DFT results

With r2SCAN+rVV10, we obtain for Ge2SeTe (#8) a hole mass (harmonic mean over directions) of 0.414 m_e and a median energy of the optical transitions of 2.872 eV. Calculations on Ti4CoCu8Al3 (P4/mmm) (at 16 GPa) with r²SCAN yield a lattice constant a of 2.797 Å, a lattice constant c of 24.93 Å, a density of 7.149 g/cm³, a mean distance to the nearest neighbour of 2.474 Å, a shortest distance from Co to its first shell of neighbours of 2.379 Å and a longest distance from Co to its first shell of neighbours of 2.379 Å. Calculations on Cu3Co (#221) with PBEsol yield an elastic Debye temperature of 381.5 K. Calculations on W6CoPtNi4 (Amm2) (-3% biaxial strain in the (100) plane) with r²SCAN yield a density of states within about 0.4 eV of the Fermi level of 0.753 states/eV per atom, an energy relative to the unstrained cell of 49.82 meV/atom and a mean in-plane stress, positive in tension of -20.58 GPa. With r²SCAN, we obtain for AlRh4Ti5 (#123) a density of states within about 0.2 eV of the Fermi level of 1.096 states/eV per atom. Calculations on NiCu2 (#164) with PET-OMat-S (machine-learned potential) yield an energy of formation of 0.00 eV per atom. With PBEsol, we obtain for Mg3Lu4Al (P4/mmm) (+1.2% biaxial strain in the (001) plane) a density of states within about 0.2 eV of the Fermi level of 0.838 states/eV per atom, an energy relative to the unstrained cell of 0.812 meV/atom and a mean in-plane stress, positive in tension of 0.578 GPa. Calculations on SnKRbCl6 (#82) with LAK yield an energy of formation of -1.81 eV per atom. Calculations on B2 RuTa (#221) with OFR2 yield a volume of 15.6 Å³ per atom. Experimentally, it has a volume of 16.19 Å³/atom (diffraction). With MACE-MPA-0 (machine-learned potential), we obtain for TiZr3S (#221) a volume of 22.5 Å³ per atom. With r²SCAN, we obtain for WNi7 (P-6m2) (-3% uniaxial strain along [1-100]) a lattice constant a of 4.919 Å, a lattice constant c of 4.086 Å, a density of 11.28 g/cm³, a mean distance to the nearest neighbour of 2.436 Å, a shortest distance from Ni to its first shell of neighbours of 2.417 Å and a longest distance from Ni to its first shell of neighbours of 2.599 Å. With HSE06, we obtain for MoSe2 (P-6m2) (at 2 GPa) an onset of strong absorption (10 per μm) of 2.081 eV, a reflectance at 589 nm of 41.48 %, a refractive index at 589 nm of 4.558, an extinction coefficient at 589 nm of 0.512, a refractive index at 193 nm of 1.595 and an extinction coefficient at 193 nm of 2.478. In the lab, MoSe2 (2H, P63/mmc) at ambient pressure shows a refractive index of 4.93 (at 590 nm, Kramers-Kronig reflectivity).